DFT results

crystal; space group; case; functional; remark; result; measured
MgCdZn₂O₄; Pm; -; DFT-r2SCAN; -; mh* (harmonic average over directions) 0.724 m₀; -
Au₂S₃; Fdd2; -; vdW-DF-C09; -; formation energy 0.01 eV atom⁻¹; -
SnBiSbTe₄; -; freestanding sheet, +3% uniaxial strain in its plane, at right angles to a shortest lattice vector; DFT-PBEsol; -; IP 5.09 eV; -
Hf2ZrSnSe8; -; sheet, +1% biaxial strain in its plane; DFT-PBEsol; -; work function φ 5.77 eV; -
In₃Ga₃N₄As₂; P3m1; -; PET-MAD-S 1.6 (machine-learned potential); -; compression modulus 104 GPa; -
ZrSe2; -; sheet, +6% uniaxial strain in its plane, at right angles to a shortest lattice vector; PET-MAD-S 1.6+D3(BJ) (machine-learned potential); -; "elastic strain energy 29.69 meV per atom; uniaxial stress (tension positive) 3.716 N/m"; -
tetragonal TiH₂; -; -; PET-OMat-S (machine-learned potential); -; V/N 7.2 Å³ per atom; volume = 7.25 Å³/atom (diffraction)
MnP-type NiSi; Pnma; at 6 GPa; DFT-r2SCAN; -; "average DOS within approximately ±0.2 eV of the Fermi level 0.244 states/eV per atom; melting point 1386 K"; NiSi (Pnma) at ambient pressure: melting point = 990 °C
CaBiI; Fmmm; at 2 GPa; MACE-MPA-0 (machine-learned potential); doubtful: it relaxed to a cell whose proportions differ from the given one's by over 8%; V/N 33.2 Å³ per atom; -
In₃Ga₃PSb₅; Cm; -; DFT-PBE; -; formation energy -0.15 eV atom⁻¹; -
GeSi₅N₈; I4̄; -; DFT-PBE; -; average electron effective mass 0.64 m₀; -
ZnS; P63mc; -0.75% uniaxial strain along [0001]; Stillinger-Weber (force field); -; "elastic strain energy 0.232 meV per atom; longitudinal stress in uniaxial tension (+) or compression (−) -0.429 GPa"; -
C₂Si₃O₁₀; C2; -; MACE-MPA-0 (machine-learned potential); -; "Voigt–Reuss–Hill shear modulus 26.01 GPa; Hill-averaged Young's modulus 60.32 GPa; Hill-averaged Poisson ratio 0.160; longitudinal wave speed cL in a polycrystal 5.816 km/s; polycrystalline shear wave velocity 3.701 km/s; elastic Debye temperature θD 484.4 K"; -
SiO₂; Pna2₁; -1.5% biaxial strain in the (001) plane; DFT-PBE; -; "a 5.056 Å; b-axis lattice constant 7.003 Å; lattice parameter c 5.091 Å; density 2.214 g/cm^3; nearest-neighbor distance averaged over all atoms 1.625 Å; minimum distance from Si to its nearest neighbors 1.625 Å"; unstrained SiO2 (α): density = 2.6 g/cm³
Ta3NbN4O4; Cm; -3% biaxial strain in the (100) plane; DFT-r2SCAN; -; theoretical minimum direct band gap 2.546 eV; -
ScGa₂N₃; P3m1; -; DFT (LDA); -; "density 5.217 g/cm^3; nearest-neighbor distance averaged over all atoms 1.953 Å; a 3.230 Å; lattice parameter c 7.974 Å; avg. NN distance at the Sc site (4 neighbors) 2.039 Å"; -